DFT results

ordered Mg0.375Hg0.375Zn0.25O in P4mm | MACE-MPA-0 (machine-learned potential) | volume: 12.4 Å³/atom
Rb2NaAgTiTe4 in C222 | MACE-MPA-0+D3(BJ) (machine-learned potential) | volume: 35.5 Å³/atom
ZrLiAg in P4/nmm | r²SCAN+SOC | volume: 18.9 Å³/atom
YPdP in F-43m | r²SCAN | volume: 20.2 Å³/atom
Hf3NbC4 in Cmmm | r²SCAN | volume: 12.1 Å³/atom
GeN in Pnnm | vdW-DF2 | volume: 16.0 Å³/atom
Zr2Cd in P6_3/mmc | MACE-MPA-0 (machine-learned potential) | volume: 22.2 Å³/atom
Cu3Sn in P6_3/mmc, +1% biaxial strain in the (0001) plane | r²SCAN+SOC | volume: 14.2 Å³/atom; vs experiment: unstrained Cu3Sn (Cmcm): volume 14.29 Å³/atom (293 K, diffraction)
Hf3ZrCN2 in I4mm | AM05 | volume: 13.4 Å³/atom
delafossite CuAlO2 in R-3m | SOGGA | volume: 9.9 Å³/atom; vs experiment: volume 10.04 Å³/atom (diffraction)
ordered In1.5Ga0.5S1.5Se1.5 in R3, -1% biaxial strain in the (0001) plane | r²SCAN | volume: 22.7 Å³/atom
CsLiSnCl6 in P312 | r²SCAN+D3(BJ) | volume: 31.5 Å³/atom